First-principles data

DSH run on C1 Cl3 F3 Si1 [C2/m, #12], under an applied pressure of 2 GPa finished: theoretical bandgap = 10.36 eV
PBEsol+DMFT run on Co3 Si1 [Fm-3m, #225] finished: theoretical bandgap = 0.00 eV; vs measured: Co3 Si1 (phase not stated): band gap = 0 eV (metallic, no gap)
HISS+SOC run on C26H8I2F14N2O4 [P-1] finished: theoretical bandgap = 2.56 eV
PBEsol+DMFT run on ε-TiO, ε_biax = -0.75% in the (0001) plane finished: theoretical bandgap = 0.00 eV
DFT (r2SCAN) run on Hg3 Mg3 Se4 Te2 [P3m1, #156] (remark: doubtful: so small a gap may close between the k-points) finished: theoretical bandgap = 0.04 eV
rev-vdW-DF2 run on Ge2 S1 Se5 Sn1 [Cm, #8], same cell size and shape as Hf2SnSSe5 (remark: doubtful: the gap is so narrow that the bands may be crossed or inverted) finished: theoretical bandgap = 0.07 eV
DFT (LDA) run on cubic BaFeO3 [Pm-3m, #221], under uniaxial strain of +2.4% in the [111] direction finished: theoretical bandgap = 0.00 eV
PBEsol+DMFT run on Co1 Ir1 O8 Sb2 [P-1, #2] finished: theoretical bandgap = 0.00 eV
hybrid DFT (HSE06) run on Bi1 Ca2 I1 [P4/mmm, #123], ordered P2/m structure with 67% unlike-atom pairs (remark: doubtful) finished: theoretical bandgap = 0.32 eV
hybrid DFT (HSE06) run on Al4 Si1 Sn1 Te2 [I-4, #82] finished: theoretical bandgap = 1.55 eV
DFT (r2SCAN) run on Ba1 Cd1 Se4 Ti1 [P2_1/m, #11], ε_biax = -1% in the (100) plane finished: theoretical bandgap = 1.62 eV
WC run on Cl1 F3 K2 Pd1 [Amm2, #38] finished: theoretical bandgap = 1.41 eV
optB88-vdW run on Co1 Ni1 Se8 V4 [P-1, #2] finished: theoretical bandgap = 0.00 eV
AM05 run on ε-Fe3N, AFM ↑↑↓↓ finished: theoretical bandgap = 0.00 eV
HSEsol run on corundum-type Mg4Ta2O9 [P-3c1], -2% biaxial strain in the (11-20) plane finished: theoretical bandgap = 5.67 eV
DFT (PBEsol) run on Au2 Ga2 Lu1 Mg2 [R-3m, #166], same cell size and shape as Mg2ScAu2Ga2 finished: theoretical bandgap = 0.00 eV
DFT (LDA) run on PbZrN2 [I-42d] (remark: doubtful: the gap is so narrow that the bands may be crossed or inverted) finished: theoretical bandgap = 0.11 eV
MVS run on As1 B1 Ga4 N4 [R3m, #160], under an applied pressure of 1 GPa finished: theoretical bandgap = 0.00 eV
BLYP run on Cu2 Mo1 Ta1 Ti2 [P4mm, #99] finished: theoretical bandgap = 0.00 eV
hybrid DFT (HSE06) run on LiNbO3-type ZnSnO3 finished: theoretical bandgap = 3.15 eV; vs measured: band gap = 3.4 eV
r2SCANh run on Cl2 N3 S1 Se1 V1 [P-1, #2] finished: theoretical bandgap = 1.50 eV
HSE06@PBE run on Bi4 Ge1 Sn1 Te8 [Cm, #8], under uniaxial strain of +1.5% in the [010] direction (remark: doubtful: the k-points may have missed a band edge, or a crossing of bands) finished: theoretical bandgap = 0.30 eV
LDA (VWN) run on RuNi3 [Pm-3m], on the lattice of RuPd3 finished: theoretical bandgap = 0.00 eV
SCAN run on Pb3 Si2 Sn5 [Imm2, #44], ε_biax = -3% in the (010) plane finished: theoretical bandgap = 0.00 eV
HSEsol run on Ga2 Hg3 O6 [R-3c, #167] finished: theoretical bandgap = 3.21 eV
hybrid DFT (HSE06) run on CaTi2O4-type MgAl2O4, +3.6% (001) biaxial strain, out-of-plane dimension fixed finished: theoretical bandgap = 6.18 eV
vdW-DF2 run on SrIn2O4 [C2/m] finished: theoretical bandgap = 0.97 eV; vs measured: SrIn2O4 (orthorhombic, Pnma): band gap = 3.8 eV (powder, UV-vis diffuse reflectance)
vdW-DF2 run on Mg2ZnSb2 [Ibam] finished: theoretical bandgap = 0.00 eV
hybrid DFT (HSE06) run on wurtzite GaP [P63mc], +3.38% shear strain between [1-100] and [11-20] finished: theoretical bandgap = 1.88 eV; vs measured: GaP (wurtzite, P63mc): band gap = 2.13 eV (nanostructure, 4 K)
HSE06+D3(BJ) run on Nb1 Se6 Te2 W3 [P-6m2, #187], under uniaxial strain of +0.8% in the [1-100] direction finished: theoretical bandgap = 0.00 eV
rVV10 run on Br3 V1 [C2/m, #12] finished: theoretical bandgap = 0.00 eV
r2SCAN+D3(BJ) run on Ga4 Sb2 Sn1 Te1 [Fmm2, #42], +2.4% (001) biaxial strain, out-of-plane dimension fixed finished: theoretical bandgap = 0.00 eV